## KSc(SO4)2 [C2]
PBE0 results
calculated VBM–CBM gap: 6.6 eV

## Cu6TaNbSe8 [F-43m]
hybrid DFT (HSE06) results
heat of formation: -0.7 eV atom⁻¹

## Lu2CuPS2 [C2]
DFT (r2SCAN) results
atomic volume: 20 Å3/atom

## Na2CaBr4 [Cmmm]
DFT (PBE) results
calculated VBM–CBM gap: 4.3 eV

## NaSb2 [C2/m]
DFT (r2SCAN) results
high-frequency dielectric constant ε∞ (r2SCAN): 15.53

## Cr2H3(NH2)3 [Cmm2]
r²SCAN+rVV10 results
maximum local magnetic moment: 2.11 Bohr magnetons
Js: 0.00 T
energy advantage of parallel spin alignment over the best alternative arrangement: -228.4 meV per magnetic atom

## Hg2B2O5 [P21/m]
r²SCAN+rVV10 results
atomic volume: 13 Å3/atom

## TlV2O4(IO3)3 [Ima2]
r²SCAN+rVV10 results
heat of formation: -1.2 eV atom⁻¹

## RaSrCrTaO6 [F-43m]
DFT (r2SCAN) results
atomic volume: 13 Å3/atom

## RbGaO2 [C2/c]
DFT (r2SCAN) results
atomic volume: 19 Å3/atom

## CsH4BO4 [C2]
r²SCAN+rVV10 results
volumetric mass density: 3.09 g/cm³
energy above the convex hull of competing phases: 40 meV atom⁻¹
atomization energy per atom: 4.42 eV atom⁻¹

## K2GeF6 [P-3m1]
DFT (r2SCAN) results
bulk modulus B: 34 GPa

## EuH4B2O2 [P1]
DFT (r2SCAN) results
calculated VBM–CBM gap: 1.6 eV

## RbFe2SbTe2 [Cmcm]
DFT (PBE) results
maximum local magnetic moment: 2.36 Bohr magnetons
Js: 0.00 T
magnitude of the spin polarization at the Fermi level: 0.0 %
energy advantage of parallel spin alignment over the best alternative arrangement: -132 meV per magnetic atom

## Hf2Ge [I4/mcm]
DFT (r2SCAN) results
calculated VBM–CBM gap: 0.0 eV
measured: band gap = 0 eV (metallic, no gap)

## Sc2ZrAs2Se2 [R3m]
r²SCAN+rVV10 results
magnetic moment per atom: 0.0 μB/atom

## Li2TaNbO4 [P-6m2]
DFT (r2SCAN) results
bulk modulus B: 164 GPa

## NaMnF4 [P-1]
DFT (PBE) results
heat of formation: -2.6 eV atom⁻¹

## Be2MoI2Cl5 [Pma2]
r²SCAN+U results
volumetric mass density: 2.91 g/cm³
energy above the convex hull of competing phases: 38 meV atom⁻¹

## YMn4Sn2 [P42/mnm]
DFT (r2SCAN) results
atomic volume: 20 Å3/atom

## Li3TaS4 [Pmn21]
DFT (r2SCAN) results
heat of formation: -1.4 eV atom⁻¹

## sodium hydrogen selenide [Ama2]
hybrid DFT (HSE06) results
calculated VBM–CBM gap: 3.7 eV

## Y2Ni2In [Cmmm]
DFT (r2SCAN) results
magnetic moment per atom: 0.0 μB/atom

## LiScFe2P2 [Pmn21]
DFT (r2SCAN) results
heat of formation: -0.8 eV atom⁻¹

## manganese(III) arsenate [Cmcm]
DFT (r2SCAN) results
calculated VBM–CBM gap: 0.3 eV

## IrTeBr [P63mc], compare: mixture
DFT-LDA results
LDA equilibrium volume: 24.04 Å3/atom
energy of formation ΔEf (DFT-LDA): -0.201 eV atom⁻¹

## vanadium ferrite [R3m]
r²SCAN+U results
atomic volume: 11 Å3/atom

## Be5B2C2 [P3m1]
r²SCAN+rVV10 results
magnetic moment per atom: 0.0 μB/atom

## RhPdAs [Pnma]
DFT (r2SCAN) results
magnetic moment per atom: 0.0 μB/atom

## Mn3Fe4Pt6Al7 [P4mm]
DFT (r2SCAN) results
magnetic moment per atom: 0.2 μB/atom

## ReP2O7 [R-3]
r²SCANh results
calculated Eg (direct): 3.20 eV
volumetric mass density: 4.39 g/cm³

## Os2VGa [Fm-3m]
DFT (r2SCAN) results
volumetric mass density: 15.29 g/cm³
atomization energy per atom: 6.25 eV atom⁻¹
Fermi-level density of states: 0.17 per eV per atom